DFT results

1. NiPdGe2 [Pmn21, #31]: PET-OMat-S (machine-learned potential) volume 15.2 Å³ per atom
2. RuOs [C2/m, #12]: PET-MAD-S 1.6 (machine-learned potential) volume 13.8 Å³ per atom
3. BaCa2PbO [P4/mmm, #123]: SevenNet-l3i5 (machine-learned potential) volume 27.4 Å³ per atom
4. HgZnTe2 [P3m1, #156]: DFT-PBE volume 33.1 Å³ per atom
5. LaYN2 [P4/mmm, #123]: PET-OMat-S (machine-learned potential) volume 16.8 Å³ per atom
6. CdBeSeTe [P3m1]: r2SCAN+rVV10 volume 25.2 Å³ per atom
7. Ga3As2Bi [I-4m2, #119]: MACE-MPA-0 (machine-learned potential) volume 26.6 Å³ per atom
8. GeSi7 [R3, #146]: DFT-PBEsol volume 18.3 Å³ per atom
9. Au3In [Pmmn]: DFT-PBEsol volume 17.9 Å³ per atom [observed: volume 17.98 Å³/atom (diffraction)]
10. LaSn2Pb [P4/mmm, #123]: rev-vdW-DF2 volume 29.8 Å³ per atom
11. Ag3AsO4 [P-43n]: DFT-PBEsol volume 14.1 Å³ per atom [observed: volume 14.31 Å³/atom (diffraction)]
12. HfTaSe4 [C2/m, #12]: DFT (LDA) volume 22.0 Å³ per atom
13. Na3Ag2Cl5 [R-3m, #166]: PET-MAD-S 1.6 (machine-learned potential) volume 21.9 Å³ per atom
14. In2NP [P3m1]: PET-OMAD-S (machine-learned potential) volume 20.2 Å³ per atom
15. Nb2AsP [Imm2]: DFT-PBEsol volume 16.3 Å³ per atom
16. CsRbO6Cl2 [R3m, #160]: PBE+D3 (remark: doubtful: it relaxed to a cell whose proportions differ from the given one's by over 8%) volume 18.8 Å³ per atom
17. zinc-blende InAs: PBE+D3(BJ) volume 28.4 Å³ per atom [observed: volume 27.79 Å³/atom (diffraction)]
18. Si5C7 [P1]: DFT-r2SCAN volume 9.3 Å³ per atom
19. HfSnS2Se2 [Pm, #6]: optB88-vdW volume 25.2 Å³ per atom
20. rock-salt AgCl: DFT-r2SCAN volume 21.3 Å³ per atom [observed: volume 21.33 Å³/atom (diffraction)]
21. defect chalcopyrite ZnGa2Te4 [I-4, #82]: SevenNet-l3i5 (machine-learned potential) volume 31.7 Å³ per atom
22. ZrMoWN3 [Cmc21, #36]: DFT-r2SCAN volume 10.8 Å³ per atom
23. CdZnTe2 [P3m1, #156]: DFT (LDA) volume 30.4 Å³ per atom
24. CdHgSTe [R3m, #160]: DFT-PBEsol volume 29.5 Å³ per atom